Computed values

Calculations on the (0001) face of Co4Cu (R-3m, rhombohedral) (t_film = 10.1 Å) with r²SCAN (remark: doubtful: it includes the strain energy of another functional's geometry) yield a surface energy per unit area of 2.22 J m⁻².
With r²SCAN, we obtain for Mo substituting for Hf in Ba2YHfO6 (Fm-3m) (1 in 4) an a of 8.538 Å, a mean dopant–neighbour distance over the 6 closest atoms of 1.934 Å and a lattice volume change on a per-atom basis of -1.933 %.
With GGA-PBEsol, we obtain for a neutral Au_i center in Rb2KAu3Bi2 (R-3m, rhombohedral) (32 atoms/cell) a calculated energy of the lowest unoccupied state relative to the highest occupied state of 0.000 eV.
Calculations on a neutral v_Zn center in Zn2Si3O8 (C2/m, monoclinic) (26 atoms/cell) with HSE yield a calculated energy of the lowest unoccupied state relative to the highest occupied state of 0.342 eV and a maximum local spin moment of 0.523 μ_B.
With PBE0, we obtain for La2Y3LuO9 (P3m1, trigonal) a calculated maximum gap around the Fermi energy of 6.266 eV and a calculated energy of the lowest unoccupied state relative to the highest occupied state of 6.266 eV.
With HSE, we obtain for a Rh_Ge center in FeGe2 (I4/mcm, tetragonal) (1 out of 16) a density of states within about 0.4 eV of the Fermi energy of 0.286 states/eV per atom, a spin polarisation near the Fermi level of 4.50 %, a net μ_spin per cell of 17.78 μ_B and a maximum local spin moment of 2.675 μ_B.
With vdW-DF-C09, we obtain for a neutral v_Al center (5-fold site) in Al2O3 (P63/mmc, hexagonal) (40 atoms/cell) a net μ_spin per cell of 3 μ_B and a maximum local spin moment of 0.465 μ_B.
Calculations on a Hg_Al center (site 2 of 6) in CoNi3Cu2Al6 (P4mm, tetragonal) (x_Hg = 16.7%) with PBEsol+SOC yield a density of states within about 0.4 eV of the Fermi energy of 0.380 states/eV per atom, a net μ_spin per cell of 0.282 μ_B, a maximum local spin moment of 0.305 μ_B and a largest single-atom μ_orb (magnitude) of 0.014 μ_B.
Calculations on an Au_Ag center in chalcopyrite AgGaTe2 (1 out of 8) with HSE (remark: doubtful: it includes the strain energy of another functional's geometry) yield a substitutional energy of 0.33 eV.
Calculations on a (010) film of PtPd4Bi (about 8 Å thick (on the ordered crystal's own axes)) with HSE yield a calculated bandgap energy of 0.00 eV.
Calculations on a Si_Te center (3-fold site) in rhombohedral Sb2Te3 (x_Si = 4.76%) with M08-SO (remark: doubtful) yield a calculated maximum gap around the Fermi energy of 1.347 eV and a calculated energy of the lowest unoccupied state relative to the highest occupied state of 1.347 eV. Measurements on undoped Sb2Te3 (R-3m) find a band gap of 0.28 eV.
Calculations on Fe substituting for Ge (site 1 of 2) in GeS2 (Fdd2) (1 in 12) with HSE yield an a of 10.63 Å, a unit cell dimension b of 22.86 Å, a unit-cell edge length c of 8.643 Å, a mean dopant–neighbour distance over the 4 closest atoms of 2.251 Å and a lattice volume change on a per-atom basis of 1.074 %.
Calculations on an In_Si center in YAu2Si2 (I4/mmm, tetragonal) (1 out of 10) with AM05 (remark: doubtful: it includes the strain energy of another functional's geometry) yield a substitutional energy of 0.77 eV.
With GGA-PBEsol, we obtain for Sr substituting for In in zinc-blende InP (F-43m) (1 in 16) a calculated maximum gap around the Fermi energy of 0.577 eV and a calculated energy of the lowest unoccupied state relative to the highest occupied state of 0.000 eV. In the lab, undoped InP (F-43m) shows a band gap of 1.41 eV.
Calculations on a Pb_Cu center in Ba2AuCuAs2 (P-6m2, hexagonal) (1 out of 4) with DFT-LDA yield a density of states within about 0.4 eV of the Fermi energy of 0.284 states/eV per atom.
Calculations on Nb6SnPb (Pm-3) with DFT-LDA yield a formation energy per atom of -0.10 eV per atom.
With PET-MAD-S 1.6 (machine-learned potential), we obtain for the (001) face of LiPoO2Br (P21/m, monoclinic) (t_film = 14.3 Å) a surface energy per unit area of 0.75 J m⁻².
With optB86b-vdW, we obtain for the (100) surface of WNi3 (I4/mmm) (5.3 Å film) a calculated bandgap energy of 0.00 eV.
Calculations on In2GaAs2Sb (I-4m2, tetragonal) with GGA-PBEsol yield a single-crystal elastic constant C44 of 32.46 GPa, a ν (Hill average) of 0.292, a Vickers hardness (empirical model) of 3.894 GPa, a v_L (polycrystal) of 3.963 km s⁻¹, a transverse acoustic velocity v_T in polycrystalline form of 2.148 km s⁻¹ and a Debye temperature derived from elastic moduli of 234.2 K.
Calculations on the (001) surface of SrCaInN (Cmcm) (4.9 Å film) with BEEF-vdW (remark: doubtful: it includes the strain energy of another functional's geometry) yield a surface energy per unit area of 0.53 J m⁻².
With GGA-PBEsol, we obtain for the (11-20) surface of GePbC (P-3m1) (5.8 Å film) a surface energy per unit area of 0.84 J m⁻².
With GGA-PBEsol, we obtain for La2Rh4Ga3Al (C222, orthorhombic) a density of states within about 0.4 eV of the Fermi energy of 0.556 states/eV per atom.
Calculations on LaRhAsO (P4/nmm, tetragonal) with optB88-vdW yield a density of states within about 0.4 eV of the Fermi energy of 0.477 states/eV per atom.
Calculations on CaLaPdCu (F-43m, cubic) with r²SCAN yield an a of 7.187 Å.
With HSE, we obtain for a thin (010)-oriented layer of Sr5Si4 (~7 Å thick, outermost Sr replaced by Ba) a calculated bandgap energy of 0.00 eV.
With GAM, we obtain for the (100) face of CuIn2AsSe2 (I-4m2, tetragonal) (t_film = 8.4 Å) a calculated bandgap energy of 0.28 eV.
Calculations on substitutional Bi on the Ir site (site 1 of 2) in Ir₂Si (Pnma) (1 in 16) with HISS yield a density of states within about 0.4 eV of the Fermi energy of 0.339 states/eV per atom.
Calculations on Ti2VC3 (I4/mmm, tetragonal) with GFN1-xTB (tight binding) yield a bulk modulus of 261 GPa.
With r²SCAN, we obtain for the (11-20) face of GaAl4AsSb4 (R3m, rhombohedral) (t_film = 8.6 Å) an ionization potential of 5.14 eV.
With r²SCAN, we obtain for the (11-20) face of hcp Au (P63/mmc, hexagonal) (t_film = 7.1 Å) (remark: doubtful) a density of states within about 0.2 eV of the Fermi energy of 0.264 states/eV per atom.
With HSE, we obtain for a neutral O_i center in Ta3AlB8 (P6/mmm, hexagonal) (48-atom supercell, elemental reference states) (remark: doubtful: it includes the strain energy of another functional's geometry) a formation energy of -0.44 eV.
With HSE, we obtain for the (010) surface of BiInO3 (Pna21) (8.4 Å film) an ionization potential of 6.40 eV.